Simulation summary

compound	symmetry	system	theory	result	measured
Ba1 Ni1 O5 Y2	No. 71	-	HSE06	calculated energy band gap 3.62 eV	band gap 2.3 eV (photoemission and inverse photoemission)
Ba1 Ga6 Pd4	No. 187	-	r2SCAN	principal plasma energy ratio ħω_p,mid/ħω_p,max 0.61; solar-weighted absorptance of a planar surface 30 %; visible light transmission (VLT) at 10 nm film thickness 30 %; plasmonic figure of merit −ε′/ε″ at 633 nm 0.88; 633 nm reflectivity 71 %; reflectance difference between polarizations at 633 nm 9 points	-
Cu1 Hg1 Mn2 O6	No. 1	-	r2SCAN+U	net magnetic moment μ 0.00 μB per atom	-
Al1 N2 Sc1	No. 33	-	r2SCAN	calculated Kane energy E_P of the lowest direct interband transition 0.07 eV	-
Mn1 Se6 Ti3	No. 148	-	Boltzmann equation in r2SCAN	r2SCAN BTE coherent share of κ_lat at 300 K 10.05 %; mean relative spectral width of the phonon modes at 300 K from Boltzmann transport theory at the r²SCAN level 3.28 %	-
S1 Se1 Zr1	No. 156	temperature: 300	HSE06+D3	HSE06 lattice thermal conductivity κ_lat in the c direction at 300 K from the phonon Boltzmann equation 4.32 W/m·K	-
Ge1 Hf4 Si3	No. 11	-	r2SCAN, quasi-harmonic to first order	r²SCAN mean coefficient of linear thermal expansion (CLTE) between 300 and 1000 K 8.6 10⁻⁶/K; average Grüneisen parameter at 300 K (r2SCAN) 1.67; linear thermal expansion coefficient along the a axis at 300 K (r2SCAN) 6.5 10⁻⁶/K; axial thermal expansivity along b at T = 300 K from r²SCAN 8.6 10⁻⁶/K; coefficient of linear thermal expansion parallel to c at 300 K from DFT with the r2SCAN functional 8.9 10⁻⁶/K	-
Bi1 Se2 Tl1	No. 166	-	r2SCAN+rVV10	E_f -0.51 eV/atom	-
Pd3Bi2S2	I213	-	r2SCAN+rVV10	mass per unit volume 9.20 g/cm3; ΔE vs. competing phases 1 meV per atom; cohesive energy 3.91 eV/atom; Fermi-level density of states 0.21 per eV per atom	-
F1 O3 Tb1 Ti1	No. 12	-	r2SCAN	max. AOFM for longitudinal acoustic waves 5.55 10⁻¹⁵ s³/kg; largest Brillouin scattering figure of merit n⁷p²/ρv 153.8 10⁻⁹ m² s/kg; pressure coefficient of the mean refractive index 5.57 10⁻³ per GPa; largest stress-optical coefficient 9.71 per TPa	-
K1 Se3 Si1 Tl1	No. 12	-	r2SCAN+rVV10	electron effective mass for density of states calculations 1.57 m₀; valence-band DOS effective mass 2.89 m₀; smallest splitting between the lowest and next conduction bands near the conduction band minimum 0.92 eV; electron effective mass in the lightest direction 0.57 m₀; effective electron mass m_n* in the direction of largest mass 2.37 m₀; energy separation between the CBM and the opposite-spin conduction band edge 0.00 eV	-
Ba3 O5 Si1	No. 140	-	HSE06	calculated energy band gap 4.99 eV	-
NiV2O4(SeO3)2	P-1	-	r2SCAN+U	mass per unit volume 4.43 g/cm3; ΔE vs. competing phases 0 meV per atom	-
CaBi2Ta2O9	Cmc21	-	G0W0 with spin-orbit coupling	calculated energy band gap 4.60 eV	-
TiPtZn2	F-43m	-	r2SCAN	net magnetic moment μ 0.00 μB per atom	-
Sr2Ca(BO3)2	C2/m	(11-2) surface	r2SCAN	surface energy γ 0.54 J/m^2	-
Ag1 Ga2 Li1 S4	No. 82	-	HSE06	E_f -0.90 eV/atom	-
Ge2 Ni1 Y3	No. 62	-	PBEsol	elastic shear modulus 47 GPa; Young's modulus E 119 GPa	-
Al1 As1 Ga1 P1	No. 160	-	Boltzmann equation in r2SCAN	r2SCAN BTE coherent share of κ_lat at 300 K 0.13 %; κ_ph anisotropy (most conductive over least conductive direction) at T = 300 K in r2SCAN 1.14; minimum over directions of the r2SCAN lattice thermal conductivity (LTC) at 300 K 45.46 W/m·K; mean fractional phonon linewidth ⟨Γ/ω⟩ at T = 300 K from r²SCAN 0.5 %; directionally averaged lattice thermal conductivity κ_L at 300 K from the r2SCAN phonon BTE 49.66 W/m·K	-
C2 Pb1 Ti3	No. 194	-	r2SCAN	elastic shear modulus 105 GPa; Young's modulus E 258 GPa	-
kesterite-type Cu2ZnSnSe4	-	-	r2SCAN	net magnetic moment μ 0.00 μB per atom	-
Th2 Tl1(332) surface	No. 140	-	r2SCAN	surface energy γ 1.09 J/m^2	-
half-Heusler ZrPtSn	-	-	Boltzmann equation in r2SCAN+rVV10	r2SCAN BTE coherent share of κ_lat at 300 K 0.39 %; r2SCAN Boltzmann-transport lattice thermal conductivity anisotropy (highest/lowest direction) at 300 K 1.00; lowest directional κ_L at 300 K (r2SCAN, phonon BTE) 17.49 W/m·K; mean relative spectral width of the phonon modes at 300 K from Boltzmann transport theory at the r²SCAN level 0.35 %; average lattice thermal conductivity at 300 K (r2SCAN+rVV10) 17.5 W/m·K	-
Co3 Li2 O6	No. 9	-	r2SCAN+U+rVV10	volume per atom 8.7 Å³/atom	-